Calculated properties

Task: estimate the PBEsol result for Sr$_{2}$SnTiO$_{6}$ (I4/m, tetragonal).
Answer: average volume per atom 12 Å³/atom

Task: estimate the PET-OMAD-S (machine-learned potential) result for ordered In$_{0.5}$Al$_{0.5}$N (P3m1, trigonal) ((0001) in-plane biaxial strain of +1%).
Answer: average volume per atom 13 Å³/atom

Q: What does Stillinger-Weber (force field) give for CdZn$_{2}$SeTe$_{2}$ (Cm, monoclinic) ((010) in-plane biaxial strain of +1.2%)?
A: The average volume per atom is 28 Å³/atom.

Q: What does PBEsol give for Co$_{6}$TaGeSi (P-6, hexagonal) (AFM, alternating (0001) planes)?
A: The average volume per atom is 11 Å³/atom.

Q: What does PBE give for L10 TiGa ((001) in-plane biaxial strain of +2.4%)?
A: The average volume per atom is 16 Å³/atom.

Q: What does r2SCAN give for BaSrHfSnO$_{6}$ (Pmmm, orthorhombic) (-0.8% uniaxial deformation along [010])?
A: The average volume per atom is 14 Å³/atom.

Task: estimate the PBEsol result for 4H-germanium.
Answer: average volume per atom 23 Å³/atom
Experimentally, Ge (Fd-3m) has a volume of 22.64 Å³/atom (298 K, diffraction).

Task: estimate the PET-OMat-S (machine-learned potential) result for ordered K$_{0.5}$Rb$_{0.5}$MnF$_{3}$ (Fm-3m, cubic).
Answer: average volume per atom 16 Å³/atom

Q: What does PBE+D3(BJ) give for ordered Zr$_{0.5}$Ti$_{0.5}$O$_{2}$ (P-3m1, trigonal)?
A: The average volume per atom is 13 Å³/atom.

Task: estimate the PBEsol result for Zr$_{4}$O$_{7}$Te (Pmm2, orthorhombic).
Answer: average volume per atom 14 Å³/atom

Q: What does PBEsol give for In2GaAlN4 (Cm)?
A: The average volume per atom is 13 Å³/atom.

Task: estimate the LDA result for ZnPbO2 (P4mm) (-1% uniaxial strain along [100]).
Answer: average volume per atom 16 Å³/atom

Task: estimate the SevenNet-0+D3(BJ) (machine-learned potential) result for α-quartz silica.
Answer: average volume per atom 13 Å³/atom
Experimentally, SiO2 (P3221) has a volume of 12.56 Å³/atom (298 K, diffraction).

Q: What does rev-vdW-DF2 give for Al3B3N5P (P-6m2)?
A: The average volume per atom is 13 Å³/atom.

Task: estimate the PBEsol result for CdHgZnTe$_{3}$ (Imm2, orthorhombic) ((001) in-plane biaxial strain of -3%).
Answer: average volume per atom 31 Å³/atom

Q: What does r2SCAN give for Cu2Sb (P4/nmm)?
A: The average volume per atom is 16 Å³/atom.
In the lab, it shows a volume of 16.28 Å³/atom (diffraction).